Computed values

CSi3 (P3m1) by DFT-PBEsol => polycrystalline transverse sound velocity 4.537 km/s, Debye temperature (elastic) 616.9 K
Cu7InO4 (C2/m) by DFT-PBE => polycrystalline transverse sound velocity 1.180 km/s, Debye temperature (elastic) 163.3 K
hexagonal-diamond germanium by GFN1-xTB (tight binding) => polycrystalline transverse sound velocity 2.501 km/s, Debye temperature (elastic) 287.2 K [experiment: Ge (Fd-3m): transverse speed of sound = 3.1 km/s (293 K); Ge (phase not stated): Debye temperature = 374 K (listed as high-temperature value)]
In2BP2As (Imm2) by DFT-PBEsol => polycrystalline transverse sound velocity 2.981 km/s, Debye temperature (elastic) 359.1 K
A15 trivanadium silicide by DFT-PBEsol (remark: doubtful) => polycrystalline transverse sound velocity 2.366 km/s, Debye temperature (elastic) 344.1 K [experiment: transverse speed of sound = 3.82 km/s (by ultrasound), Debye temperature = 530 K]
open-framework Si (Si24) (Cmcm) by DFT-PBEsol => polycrystalline transverse sound velocity 4.631 km/s, Debye temperature (elastic) 550.7 K [experiment: Si (Fd-3m): transverse speed of sound = 5420 m/s (average value), Debye temperature = 640 K]
Al3P2As (P3m1) by DFT (LDA) => polycrystalline transverse sound velocity 4.024 km/s, Debye temperature (elastic) 484.7 K
TaSbO5 (Pm) by DFT-PBE => polycrystalline transverse sound velocity 3.172 km/s, Debye temperature (elastic) 438.4 K
Li3Ag5O4 (C2/m) by DFT (r2SCAN) => polycrystalline transverse sound velocity 1.360 km/s, Debye temperature (elastic) 187.1 K
As3Ga4P (Pmm2) by DFT-PBEsol => polycrystalline transverse sound velocity 3.010 km/s, Debye temperature (elastic) 354.7 K
HfN3TiZr (P-3m1), P-3m1-type order, 33% pairs of dissimilar atoms by MACE-MPA-0 (machine-learned potential) => polycrystalline transverse sound velocity 3.904 km/s, Debye temperature (elastic) 579.0 K
CuPt-ordered As2GaIn (R3m) by PET-MAD-S 1.6+D3(BJ) (machine-learned potential) => polycrystalline transverse sound velocity 2.391 km/s, Debye temperature (elastic) 270.2 K
Sc4AlN5 (Immm) by DFT (r2SCAN) => polycrystalline transverse sound velocity 6.227 km/s, Debye temperature (elastic) 925.6 K
N2NbTa (Imm2) by DFT-PBEsol => polycrystalline transverse sound velocity 4.701 km/s, Debye temperature (elastic) 702.3 K
HfO8Si2Sn (Immm) by DFT-PBE => polycrystalline transverse sound velocity 4.366 km/s, Debye temperature (elastic) 664.8 K
Al2As4Ga3P (R3m) by DFT-PBE => polycrystalline transverse sound velocity 3.134 km/s, Debye temperature (elastic) 363.5 K
α-moly disilicide by DFT-PBEsol => polycrystalline transverse sound velocity 5.474 km/s, Debye temperature (elastic) 756.9 K [experiment: Debye temperature = 684 K]
BInSb2 (R3m) by DFT (LDA) => polycrystalline transverse sound velocity 1.963 km/s, Debye temperature (elastic) 223.7 K
AlCNbTi (P3m1) by PET-OMAD-S (machine-learned potential) => polycrystalline transverse sound velocity 4.448 km/s, Debye temperature (elastic) 607.9 K
MnNi2Sb (P4_2/mmc) by PET-OMat-S (machine-learned potential) (remark: not the ground state) => polycrystalline transverse sound velocity 1.887 km/s, Debye temperature (elastic) 261.0 K
Li2SeO4 (lithium selenate) (Cmcm) by DFT-PBEsol => polycrystalline transverse sound velocity 2.729 km/s, Debye temperature (elastic) 409.7 K
KLaMoO4 (P4/nmm) by DFT-PBEsol => polycrystalline transverse sound velocity 2.813 km/s, Debye temperature (elastic) 384.0 K
CrTa (Cmmm) by DFT-PBEsol => polycrystalline transverse sound velocity 2.449 km/s, Debye temperature (elastic) 335.6 K
AsB3PSb (P3m1) by DFT-PBE => polycrystalline transverse sound velocity 4.766 km/s, Debye temperature (elastic) 637.0 K